{"compound": "potassium tin iodide K2SnI4", "space_group": "C2/m, monoclinic", "method": "r2SCAN+rVV10", "volume per atom [Å3/atom]": 46.8}
{"compound": "Ti2CO", "space_group": "P63/mmc", "method": "DFT (r2SCAN)", "volume per atom [Å3/atom]": 10.1}
{"compound": "potassium barium antimonide KBaSb", "space_group": "P6_3/mmc, hexagonal", "method": "r2SCAN+rVV10", "volume per atom [Å3/atom]": 38.2}
{"compound": "Y2PPo", "space_group": "R-3m, rhombohedral", "method": "r2SCAN+rVV10", "volume per atom [Å3/atom]": 26.6}
{"compound": "Hg2GeS4", "space_group": "P-42m, tetragonal", "method": "DFT (r2SCAN)", "volume per atom [Å3/atom]": 24.9}
{"compound": "LiAl3 intermetallic", "space_group": "I4/mmm, tetragonal", "method": "DFT (r2SCAN)", "volume per atom [Å3/atom]": 16.1}
{"compound": "KHg", "space_group": "P-1", "measured": "volume = 36.73 Å³/atom (diffraction)", "method": "DFT (r2SCAN)", "volume per atom [Å3/atom]": 37.4}
{"compound": "WKSbO6", "space_group": "Ima2, orthorhombic", "method": "DFT (r2SCAN)", "volume per atom [Å3/atom]": 15.2}
{"compound": "Cs2Ti2O5 (cesium dititanate)", "space_group": "P-43m, cubic", "method": "r2SCAN+rVV10", "volume per atom [Å3/atom]": 22.6}
{"compound": "Dy2MgO2Cl4", "space_group": "P-3m1", "method": "r2SCAN+rVV10", "volume per atom [Å3/atom]": 20.3}
{"compound": "rubidium potassium yttrium fluoride Rb2KYF6", "space_group": "R-3, rhombohedral", "method": "DFT (r2SCAN)", "volume per atom [Å3/atom]": 19.8}
{"compound": "BeIn2F4", "space_group": "P21/m", "method": "DFT (r2SCAN)", "volume per atom [Å3/atom]": 17.8}
{"compound": "calcium ytterbium nickel hydride CaYbNi2H4", "space_group": "P4/mmm, tetragonal", "method": "DFT (r2SCAN)", "volume per atom [Å3/atom]": 10.3}
{"compound": "BaGeSi", "space_group": "P3m1, trigonal", "method": "DFT (r2SCAN)", "volume per atom [Å3/atom]": 26.8}
{"compound": "YAu2Si2", "space_group": "I4/mmm", "method": "DFT (r2SCAN)", "volume per atom [Å3/atom]": 18.4}
{"compound": "Ba2AgAuPb6 intermetallic", "space_group": "Amm2, orthorhombic", "method": "DFT (r2SCAN)", "volume per atom [Å3/atom]": 31.9}
{"compound": "lanthanum palladium iodide La2Pd2I", "space_group": "C2/m, monoclinic", "method": "DFT (r2SCAN)", "volume per atom [Å3/atom]": 29.6}
{"compound": "lithium magnesium platinum antimonide LiMgPtSb", "space_group": "F-43m, cubic", "method": "DFT (r2SCAN)", "volume per atom [Å3/atom]": 17.0}
{"compound": "Ba4O3Te", "space_group": "Pmmm, orthorhombic", "method": "DFT (r2SCAN)", "volume per atom [Å3/atom]": 26.7}
{"compound": "ordered Ba0.5Ca0.5TiO3", "space_group": "R3, rhombohedral", "method": "DFT (r2SCAN)", "volume per atom [Å3/atom]": 12.2}
{"compound": "TlI3 (thallous triiodide)", "space_group": "R-3m, rhombohedral", "method": "r2SCAN+rVV10", "volume per atom [Å3/atom]": 39.5}
{"compound": "ordered GaSe0.75S0.25", "space_group": "P3m1, trigonal", "method": "r2SCAN+D4", "volume per atom [Å3/atom]": 23.9}
{"compound": "Th2SiP6O21", "space_group": "P-1, triclinic", "system": "no spin", "method": "DFT (r2SCAN)", "volume per atom [Å3/atom]": 14.3}
{"compound": "Ba2OBr2", "space_group": "Ibam, orthorhombic", "method": "r2SCAN+rVV10", "volume per atom [Å3/atom]": 31.0}
{"compound": "titanium niobium aluminum boride Ti2NbAlB4", "space_group": "Pmm2, orthorhombic", "method": "DFT (PBE)", "volume per atom [Å3/atom]": 10.6}
{"compound": "scandium zirconium carbide ScZrC2", "space_group": "R-3m, rhombohedral", "method": "DFT (r2SCAN)", "volume per atom [Å3/atom]": 13.0}
{"compound": "barium yttrium silver sulfide BaYAgS3", "space_group": "C2/m, monoclinic", "method": "DFT (r2SCAN)", "volume per atom [Å3/atom]": 24.8}
{"compound": "α-NaVO3", "space_group": "C2/c", "measured": "NaVO3 (Cc): volume = 13.74 Å³/atom (diffraction)", "method": "DFT (r2SCAN)", "volume per atom [Å3/atom]": 13.8}
{"compound": "ZnLi4PF3", "space_group": "Cmcm, orthorhombic", "method": "DFT (r2SCAN)", "volume per atom [Å3/atom]": 10.9}
{"compound": "rhodium molybdenum oxide Rh2MoO6", "space_group": "P4_2/mnm, tetragonal", "system": "no spin", "measured": "Rh2MoO6 (P42/mnm): volume = 10.68 Å³/atom (diffraction)", "method": "r2SCAN+U", "volume per atom [Å3/atom]": 10.7}
{"compound": "L10 VIr", "space_group": "P4/mmm", "measured": "volume = 13.79 Å³/atom (diffraction)", "method": "DFT (r2SCAN)", "volume per atom [Å3/atom]": 13.7}
{"compound": "ZrPH", "space_group": "F-43m, cubic", "method": "DFT (r2SCAN)", "volume per atom [Å3/atom]": 13.0}